Computed values

HfCrAlC [P-6m2], Zn substituting for Al (next to 6 Al and 6 Cr), 1 in 8
functional: hybrid DFT (HSE06)
density of states within about 0.4 eV of the Fermi level: 0.260 states/eV per atom
spin polarisation near the Fermi level: -12.74 %
net spin moment of the cell: 15.88 μB
largest spin moment on one atom: 2.287 μB

Mg5Pt20Zn13Sn2 [P1], far pair
functional: DFT (r2SCAN)
density of states within about 0.4 eV of the Fermi level: 0.215 states/eV per atom

TaBi6O12 [R-3], neutral He interstitial, 38-atom cell
functional: DFT (PBEsol)
remark: doubtful: the cells may differ in a second way, such as a distortion that only some of them made, so their differences needn't come from the stated change
density of states within about 0.4 eV of the Fermi level: 0.104 states/eV per atom

Rh2ZnIn2 [P4/mbm], neutral Zn on the In site, 30-atom cell
functional: hybrid DFT (HSE06)
density of states within about 0.4 eV of the Fermi level: 0.306 states/eV per atom

La2Zn5Sn [P2_1/m]
functional: optPBE-vdW
density of states within about 0.4 eV of the Fermi level: 0.498 states/eV per atom

Y2SiSe [P4/mmm]
functional: HISS
density of states within about 0.4 eV of the Fermi level: 0.154 states/eV per atom

TiMoAlN [P-3m1], Cl substituting for N (next to 6 Mo), 1 in 8
functional: hybrid DFT (HSE06)
density of states within about 0.4 eV of the Fermi level: 0.358 states/eV per atom

CoPd [P-6m2]
functional: DFT (r2SCAN)
density of states within about 0.4 eV of the Fermi level: 0.850 states/eV per atom
spin polarisation near the Fermi level: -64.70 %
largest spin moment on one atom: 2.224 μB
measured: CoPd (alloy, Fm-3m): ordered moment 2 μB (for Co, neutron diffuse scattering)

ordered Mg0.625Zn0.375 [P6_3/mcm], Sn atom occupying a Zn lattice site, 1 in 12
functional: DFT (PBEsol)
density of states within about 0.4 eV of the Fermi level: 0.370 states/eV per atom

Fr2RuF6 [P-3m1]
functional: DFT (PBEsol)
density of states within about 0.4 eV of the Fermi level: 0.465 states/eV per atom
spin polarisation near the Fermi level: -99.74 %
largest spin moment on one atom: 1.258 μB

Ti2MoAl5 [P4/mmm], Zr atom occupying a Ti lattice site (site 2 of 2), 1 in 8
functional: DFT-LDA
density of states within about 0.4 eV of the Fermi level: 0.744 states/eV per atom

Fe3Co5 [P4mm], Ni atom occupying a Co lattice site (site 1 of 5), 1 in 20
functional: DFT (r2SCAN)
density of states within about 0.4 eV of the Fermi level: 0.673 states/eV per atom
spin polarisation near the Fermi level: -60.44 %
net spin moment of the cell: 70.76 μB
largest spin moment on one atom: 3.031 μB

La4AsTe7 [P-4m2], neutral Te vacancy (site 3 of 5), 24-atom cell
functional: DFT (PBEsol)
remark: doubtful
density of states within about 0.4 eV of the Fermi level: 0.179 states/eV per atom

TiFe2Ga [Fm-3m]
functional: BEEF-vdW
density of states within about 0.4 eV of the Fermi level: 0.913 states/eV per atom
spin polarisation near the Fermi level: -59.10 %
largest spin moment on one atom: 0.608 μB

LaPd4ZnAl2 [R-3m], neutral La on the Al site, 32-atom cell
functional: DFT (r2SCAN)
density of states within about 0.4 eV of the Fermi level: 0.428 states/eV per atom

Cr3Ru [P4/mmm], Cu atom occupying a Cr lattice site (13-fold site), 1 in 24
functional: DFT (PBEsol)
density of states within about 0.4 eV of the Fermi level: 1.064 states/eV per atom
spin polarisation near the Fermi level: 7.10 %
net spin moment of the cell: 3.024 μB
largest spin moment on one atom: 0.394 μB

Ca2RhPt3 [R-3m], neutral Ca vacancy, 24-atom cell
functional: hybrid DFT (HSE06)
density of states within about 0.4 eV of the Fermi level: 0.344 states/eV per atom

Ca4Ni3Bi8 [P-4m2], neutral Bi vacancy (site 1 of 4), 30-atom cell
functional: BEEF-vdW
remark: doubtful: the cells may differ in a second way, such as a distortion that only some of them made, so their differences needn't come from the stated change
density of states within about 0.4 eV of the Fermi level: 0.595 states/eV per atom

Ti5Mo [P-1], neutral Mo vacancy, 36-atom cell
functional: rMS-RPBEl
density of states within about 0.4 eV of the Fermi level: 1.297 states/eV per atom

V2Ir3Al [P4/mmm], Sn atom occupying an Al lattice site, 1 in 4
functional: rVV10
density of states within about 0.4 eV of the Fermi level: 0.799 states/eV per atom

LaNi3Cu2 [P6/mmm], neutral La interstitial, 36-atom cell
functional: WC
density of states within about 0.4 eV of the Fermi level: 0.612 states/eV per atom

1T-NbS2 [P-3m1]
functional: r²SCAN+rVV10
density of states within about 0.4 eV of the Fermi level: 0.517 states/eV per atom

RuPt2Ni2Al5 [P4mm], Sn atom occupying an Al lattice site (site 2 of 5), 4% Sn
functional: v2-sregTM
density of states within about 0.4 eV of the Fermi level: 0.373 states/eV per atom

Mg2HfPt3 [P-3m1]
functional: DFT (r2SCAN)
density of states within about 0.4 eV of the Fermi level: 0.430 states/eV per atom

Ba4LiAg3Cu4As8 [I-42m]
functional: DFT (r2SCAN)
density of states within about 0.4 eV of the Fermi level: 0.380 states/eV per atom
energy of mixing from BaAgCuAs2 and BaLiCuAs2 in the P4/nmm structure: -6.258 meV/atom

δ-AuSn [P63/mmc]
functional: hybrid DFT (HSE06)
density of states within about 0.4 eV of the Fermi level: 0.299 states/eV per atom

Sc4Ge2Sb [I-42d]
functional: DFT-LDA
density of states within about 0.4 eV of the Fermi level: 0.762 states/eV per atom

Fe3Co7Pd2 [Pmmm], neutral interstitial H, 36-atom cell
functional: r²SCAN+rVV10
density of states within about 0.4 eV of the Fermi level: 0.718 states/eV per atom
spin polarisation near the Fermi level: -63.99 %
net spin moment of the cell: 65.97 μB
largest spin moment on one atom: 3.091 μB

RhCo4 [P-6m2], Fe atom occupying a Co lattice site (site 1 of 5), 12.5% Fe
functional: DFT (r2SCAN)
density of states within about 0.4 eV of the Fermi level: 0.908 states/eV per atom
spin polarisation near the Fermi level: -60.12 %
net spin moment of the cell: 16.63 μB
largest spin moment on one atom: 2.798 μB

PdCuIn4 [I422], Au atom occupying a Pd lattice site, 25% Au
functional: DFT (r2SCAN)
density of states within about 0.4 eV of the Fermi level: 0.368 states/eV per atom

TaPt6Ga [P4/mmm], Mo atom occupying a Ta lattice site, 1 in 4
functional: DFT (PBEsol)
density of states within about 0.4 eV of the Fermi level: 0.485 states/eV per atom
spin polarisation near the Fermi level: 10.05 %
net spin moment of the cell: 1.094 μB
largest spin moment on one atom: 0.663 μB

Sr2PdNi3Sn4 [P-4m2], neutral Ni on the Sn site (site 3 of 3), 30-atom cell
functional: GAM
density of states within about 0.4 eV of the Fermi level: 0.639 states/eV per atom